DFT results

DFT-LDA predicts that AlInP2(100) [P-4m2] (t_film = 6.0 Å) has an EA of 5.06 eV. DFT-LDA gives FePdSi2 [P21] (remark: doubtful: it includes the strain energy of another functional's geometry) an E_form of -0.52 eV per atom. GGA-PBEsol predicts that gallium orthoniobate(100) [C2/m] (t_film = 6.0 Å) has a surface energy γ of 0.57 J m⁻². In experiments on WS2 (R3m), the ionisation energy is 5.74 eV (film, 1 layer). PW91 gives a nanosheet of 2H-tungsten(IV) sulfide (2 layers thick) an ionization potential (IP) of 5.41 eV. HSE06@PBE gives a Te substitutional on S in S3SeSn2 [R-3m] (1 of 12 replaced) a calculated largest E_g near the Fermi energy of 0.911 eV and a calculated E_gap (HOMO-LUMO) of 0.911 eV. PBE+D3 predicts that a neutral missing Ga atom (site 3 of 3) in AlAs2Ga3P2 [P3m1] (supercell of 32 atoms) (remark: doubtful: the moment doesn't fit the electron count, so bands are partly filled on this k-mesh) has a total spin magnetic moment of the cell of 0.648 Bohr magnetons and a highest spin magnetic moment among all atomic sites of 0.145 Bohr magnetons. MACE-MPA-0 (machine-learned potential) gives MoSi6W2(001) [C2/m] (t_film = 8.9 Å) a surface energy γ of 2.63 J m⁻². HSE06 hybrid DFT predicts that a Cd substitutional on Hg in Br4Cu2Hg [I-42m] (1 of 5 replaced) has a calculated E_gap (HOMO-LUMO) of 1.624 eV. Experiment gives Mg (P63/mmc) a vacancy formation energy of 0.89 eV (single-vacancy assignment uncertain). LAK gives a neutral Mg vacancy in elemental magnesium [Fm-3m] (36-atom host supercell, chemical potentials taken from the elemental phases) (remark: doubtful: it includes the strain energy of another functional's geometry) a defect formation energy of 1.00 eV. r2SCAN meta-GGA gives AgCuNiSn(100) [Pmn2_1] (t_film = 8.9 Å) (remark: doubtful: it includes the strain energy of another functional's geometry) a surface energy γ of 1.01 J m⁻². Measurements on TiO2 (phase not stated) find an electron affinity of 4.1 eV. PBE+U predicts that the (010) surface of TiO2 [Pnma] (3.8 Å film) has an EA of 3.83 eV. SevenNet-0 (machine-learned potential) predicts that the (100) surface of LaMnAs [P4/nmm] (10.0 Å film) has a surface energy γ of 0.83 J m⁻².